At the r2SCAN shifted to the HSE06 gap level, Tl2CrZr2S6 in C2/m shows a theoretical offset of the absorption onset above the band gap of 0.02 eV, a photon energy at which the direct absorption coefficient reaches 10 μm⁻¹ of 1.12 eV, an absorption coefficient at 589 nm from direct transitions of 5.8 per μm and a maximum theoretical PV efficiency for a 0.5-micrometer-thick absorber (direct absorption only) of 29.7 %. According to r2SCAN, Mg3In12Sn in P4/mmm has a Vzz at the Sn nucleus of 4.22 ×10²¹ V/m² and a (Vxx − Vyy)/Vzz at the Sn site of 0.00. At the r2SCAN level, BaCoAs2 in Fmm2 shows a volume of 23.3 Å³ per atom. At the r2SCAN shifted to the HSE06 gap level, Li3TcH7 in P1 shows an index of refraction at 589 nm for light polarized 7° from the c-axis of 2.25, a RI (λ = 589 nm, close to the ac-plane normal) of 2.57 and a n (λ = 589 nm, E at 8° to a) of 2.62. At the HSE06 level, Ba2LaUS6 in P21/c shows a theoretical VBM–CBM gap of 2.71 eV. According to r2SCAN, Gd4MgIr in F-43m has an avg. Bader vol. (Gd) of 26.0 Å^3, an avg. Bader vol. (Mg) of 28.5 Å^3 and an avg. Bader vol. (Ir) of 34.1 Å^3. At the r2SCAN level, Fr2NbF6 in C2/m shows a 300 K effective density of valence-band states NV of 2e+21 cm⁻³. According to r2SCAN + spin-orbit coupling, half-Heusler LiCdAs has a SO split-off energy of 0.26 eV, a hole-band spin splitting of 0.00 meV and a spin-orbit-induced spin splitting in the conduction band of 0.00 meV. When RbSm2CuSe4 (Cmcm) is measured, the volume is 27.01 Å³/atom (diffraction). At the r2SCAN+rVV10 level, RbSm2CuSe4 in Cmcm shows a volume of 26.9 Å³ per atom. At the r2SCAN level, PrAuSn in P63/mmc shows a Fermi-level DOS including spin-orbit effects of 0.34 per eV per atom. According to r2SCAN, SrY2IrO6 in P21/c has an elastic constant C44 of 52.4 GPa, an elastic constant C55 of 55.3 GPa, an elastic constant C66 of 38.8 GPa, an elastic constant C15 of 1.8 GPa, an elastic constant C25 of -5.9 GPa and an elastic constant C35 of 1.9 GPa. According to r2SCAN, Pd6CuSb in P4/mmm has a lightness in the CIE L*a*b* color space of 83, a color coordinate a* of 1, a yellowness (b*) of 2 and a C* (CIELAB color) of 3. At the r2SCAN level, Ti3ReRh2 in P4/mmm shows a σ_abs/V for a small spherical nanoparticle in water at λ = 400–700 nm of 9.6 μm²/μm³ and a σ_abs/V for a small spherical nanoparticle in water at λ = 700–1350 nm of 4.0 μm²/μm³. According to r2SCAN+U+rVV10, TlPbFeBr5 in C2/c has a nearest-neighbour bond length d(Fe–Br) of 2.46 angstrom, a nearest-neighbour bond length d(Pb–Br) of 2.91 angstrom and a nearest-neighbour bond length d(Tl–Br) of 3.18 angstrom. According to r2SCAN+rVV10, Ca2LaCu2Ge2 in R-3m has a lightness in the CIE L*a*b* color space of 71, a color coordinate a* of -3, a yellowness (b*) of 2 and a C* (CIELAB color) of 4. According to r2SCAN, CaMg2Pd2 in I4/mmm has a resistivity × MFP, worst axis of 16.3 ×10⁻¹⁶ Ω m².